YScTa₂O₈ (space group P2, monoclinic); SevenNet-l3i5+D3(BJ) (machine-learned potential); lowest zone-center optical phonon frequency (negative if imaginary): 95.92 1/cm
Hg₃Se₂Te (space group Imm2, orthorhombic); Stillinger-Weber (force field); lowest zone-center optical phonon frequency (negative if imaginary): 49.30 1/cm
Ti₃MoSi₄ (space group Pmmm, orthorhombic), -2.25% biaxial strain in the (010) plane; PET-OMat-S (machine-learned potential); lowest zone-center optical phonon frequency (negative if imaginary): -61.82 1/cm
In₃GaP₃Sb (space group Pm, monoclinic); PET-MAD-S 1.6 (machine-learned potential); lowest zone-center optical phonon frequency (negative if imaginary): 40.55 1/cm
CdZnCl4, sheet, +3.6% biaxial strain in its plane; DFT-LDA; lowest zone-center optical phonon frequency (negative if imaginary): 58.09 1/cm
CdZnHg₂Te₄ (space group P4̄2m, tetragonal), +3% uniaxial strain along [001]; Stillinger-Weber (force field); lowest zone-center optical phonon frequency (negative if imaginary): 55.44 1/cm
anatase-type tin dioxide; GGA-PBE; lowest zone-center optical phonon frequency (negative if imaginary): 141.6 1/cm; one-third of the trace of the high-frequency dielectric tensor: 4.302 [observed: SnO2 (P42/mnm): electronic permittivity 4.05 (average over crystal directions)]
zinc sulfide (ZnS) (space group P6₃/mmc, hexagonal); GGA-PBE; lowest zone-center optical phonon frequency (negative if imaginary): 17.08 1/cm